Calculated properties

In experiments on Sn3CdTe4 (rock salt, Fm-3m), the optical gap is 0.8 eV (film, 298 K, direct, approximate, optical transmission). When a Sn3CdTe4(110) slab in P4/mmm, #123 (12.4 Å slab) is calculated with HISS (remark: doubtful), the theoretical bandgap is 0.36 eV.
We ran hybrid DFT (HSE06) on a BaSbO2Cl(100) slab in Cmcm, #63 (8.7 Å slab) and found that its theoretical bandgap is 2.70 eV.
We ran SCAN0 on AlIn3Sb3As in Amm2, #38 and found that its theoretical bandgap is 1.04 eV.
We ran hybrid DFT (HSE06) on CdCu2SiSe3Te in Cm, #8 and found that its theoretical bandgap is 1.41 eV.
When a ZnPd6Si(100) slab in I4/mmm, #139 (6.1 Å slab) is calculated with DFT (r2SCAN), the theoretical bandgap is 0.00 eV.
As measured, bulk UB12 (Fm-3m) has a band gap of 0 eV (a metal, no gap). We ran DFT-PBEsol on the (001) face of uranium dodecaboride (UB12) in Fm-3m, #225 (11.1 Å slab) and found that its theoretical bandgap is 0.00 eV.
When La8IrRuZn6 in Cmmm is calculated with DFT-PBEsol, the theoretical bandgap is 0.00 eV.
When the (100) surface of Ga2BN3 in Imm2 (5.9 Å film) is calculated with HSE12s, the theoretical bandgap is 3.26 eV.
We ran HSEsol on SnVMo2S8 in Imm2, #44 and found that its theoretical bandgap is 0.00 eV.
We ran PBEsol+D3(BJ) on RbGeF2Cl in P21/m, #11 and found that its theoretical bandgap is 3.72 eV.
In the lab, bulk TiSi2 (ε) shows a band gap of 0 eV (metallic, no gap). When the (11-20) surface of C40 TiSi2 in P6222 (8.6 Å film) is calculated with DFT (LDA), the theoretical bandgap is 0.00 eV.
We ran DFT (r2SCAN) on a Sn2AuPtSr(100) slab in P4/nmm, #129 (9.4 Å slab) and found that its theoretical bandgap is 0.00 eV.
When bulk Ga2O3 (α, corundum, R-3c) is measured, the band gap is 5.1 eV. We ran r2SCAN+D3(BJ) on an alpha-gallia(0001) slab (9.0 Å slab) and found that its theoretical bandgap is 3.54 eV.
In the lab, BaO (Fm-3m) shows a band gap of 4.2 eV (single crystal). When NiAs-type BaO in P63/mmc is calculated with hybrid DFT (HSE06), the theoretical bandgap is 3.81 eV.
We ran hybrid DFT (HSE06) on an IrSr2O3(100) slab in Immm, #71 (7.3 Å slab) and found that its theoretical bandgap is 0.00 eV.
We ran HISS on Mo8Ti in I4/mmm, #139 and found that its theoretical bandgap is 0.00 eV.